crystal	symmetry	case	lab value	functional	result
IrPtAg$_{2}$Al$_{4}$	#99	-	-	HSE06	calculated VBM–CBM gap 0.00 eV
CrV$_{2}$NbN$_{4}$	#160	-	-	GGA-PBEsol	density of states within about 0.2 eV of the Fermi energy 0.714 states/eV per atom; spin polarization near the Fermi level 1.04 %; maximum local spin moment 2.155 μ_B
Sc$_{5}$As$_{4}$S	#139	-	-	GGA-PBEsol	softest optical mode frequency at q = 0 (negative if unstable) 66.58 cm^-1
Ni2PdIn2	P3m1	-	-	GGA-PBEsol	density of states within about 0.2 eV of the Fermi energy 0.542 states/eV per atom
gallium sesquisulfide	#109	uniaxially strained by +2% along [001], zero transverse strain	unstrained Ga2S3 (Cc): band gap 3.2 eV	HSE06	calculated direct band gap 3.606 eV; strain energy per atom 1.451 meV/atom; uniaxial stress (+ tensile, − compressive) 1.115 GPa
TaMoSi	#62	-	-	GGA-PBEsol	volume 15.1 A^3/atom
Pt$_{5}$CuP	#123	(001) in-plane biaxial strain of -1.5%	-	PET-MAD-S 1.6 (machine-learned potential)	strain energy per atom 7.280 meV/atom; average in-plane normal stress (+ tensile, − compressive) -5.387 GPa
anti-K2NiF4-type K$_{4}$OBr$_{2}$	-	+2% [110] uniaxial strain	unstrained K4OBr2 (I4/mmm): volume 31.25 Å³/atom (diffraction)	vdW-DF-cx	volume 31.7 A^3/atom